Simulation summary

| crystal | symmetry | case | method | remark | result | observed |
|---|---|---|---|---|---|---|
| tetragonal Mo3Hf2N5 | I4/mmm | - | DFT (PBE) | - | average volume per atom 10.9 Å³/atom | - |
| hexagonal GaY2P3 | P-6m2 | - | r2SCAN meta-GGA | doubtful | electronic DOS in a window of about ±0.2 eV centered on the Fermi energy 0.232 states/eV per atom | - |
| Rb3K3Cu2O2 | P-4m2 | - | SevenNet-0 (machine-learned potential) | without LO-TO splitting | highest Γ-point phonon frequency 254 cm⁻¹ | - |
| cubic LiNaSe | F-43m | - | DFT-LDA | - | average volume per atom 21.0 Å³/atom | - |
| orthorhombic AuHO | Aem2 | -1.6% (100) biaxial strain | PBE+D3(BJ) | - | energy relative to the unstrained structure 1.596 meV per atom; average in-plane stress (σ_xx + σ_yy)/2 (tensile > 0) -1.037 GPa | - |
| monoclinic NiFeMn2 | P2/m | - | r2SCAN meta-GGA | - | electronic DOS in a window of about ±0.2 eV centered on the Fermi energy 0.778 states/eV per atom; average band velocity magnitude at E_F 3.251 10⁵ m/s; spin polarization around the Fermi energy -57.95 %; maximum local spin moment 3.656 μB | - |
| ZnTe | P6422 | +2.25% biaxial strain in the (0001) plane | MACE-MPA-0 (machine-learned potential) | - | energy relative to the unstrained structure 5.376 meV per atom; average in-plane stress (σ_xx + σ_yy)/2 (tensile > 0) 1.423 GPa | - |
| HfTaS3Se | P3m1 | -1.5% uniaxial strain along [1-100] | PBE+D3(BJ) | - | mean strain normal to the load axis 0.261 % | - |
| tetragonal ordered InP0.8As0.2 | I-4 | - | PBE+D3 | - | average volume per atom 27.0 Å³/atom | - |
| zinc-blende GeC | F-43m | -0.75% (110) biaxial strain | HSE06@PBE | - | calculated lowest direct band-gap energy E_dir 4.675 eV | - |
| monoclinic NbSiC2 | Pm | +3.6% (001) biaxial strain, out-of-plane dimension fixed | r2SCAN meta-GGA | - | avg. NN distance r_NN 1.965 Å; smallest first-neighbour distance of niobium 2.052 Å; longest Nb–X distance (X = first-shell neighbor) 2.451 Å | - |
| trigonal PbSiBi2 | P3m1 | - | DFT (PBE) | - | D_calc 9.062 g/cm^3; avg. NN distance r_NN 3.020 Å; length of lattice vector a 3.847 Å; c 9.340 Å; mean distance d_avg of the 3 nearest atoms from the Si site 2.786 Å | - |
| trigonal Al5GaP6 | P3m1 | - | HSE06@PBE | - | calculated lowest direct band-gap energy E_dir 3.054 eV | - |
| trigonal AuInBr2 | P3m1 | - | PBE+D3(BJ) | - | average volume per atom 29.0 Å³/atom | - |
| trigonal AlGa2N3 | P3m1 | - | DFT (PBE) | - | average volume per atom 11.4 Å³/atom | - |
| cubic Co | Fm-3m | - | DFT (PBE) | - | bulk modulus B_0 205 GPa | bulk modulus 187 GPa (fcc) |
| orthorhombic Ni2Lu2O5 | Pbam | - | PBE+U | - | average volume per atom 11.1 Å³/atom | - |
| monoclinic BiSb | P2/m | - | PET-OMat-S (machine-learned potential) | - | formation energy 0.00 eV/atom | - |
| trigonal TaZr2N3 | P-3m1 | - | PET-OMat-S (machine-learned potential) | - | single-crystal elastic constant C44 164.6 GPa; Poisson's ratio ν_H in the Hill approximation 0.312; v_L (polycrystal) 6.591 km/s; speed of sound (shear waves, polycrystal) 3.448 km/s; Θ_D (elastic) 506.8 K | - |
| orthorhombic ZrPN3 | Amm2 | - | r2SCAN meta-GGA | - | average volume per atom 14.5 Å³/atom | - |
| tetragonal TiPbO3 | - | - | DFT (PBE) | doubtful: it relaxed to a cell whose proportions differ from the given one's by over 8% | average volume per atom 14.1 Å³/atom | volume 12.62 Å³/atom (298 K, diffraction) |
| rhombohedral SnGeCO | R3m | - | DFT (PBE) | doubtful: it includes the strain energy of another functional's geometry | formation energy 0.10 eV/atom | - |
| Zn2PCl | - | 2D slab | PBE+D3(BJ) | - | conduction band minimum below the vacuum level 4.00 eV | - |
| InAlO3 | R3c | +4.5% biaxial strain in the (11-20) plane, other dimensions held | HSE06 hybrid DFT | - | calculated bandgap energy 3.61 eV | - |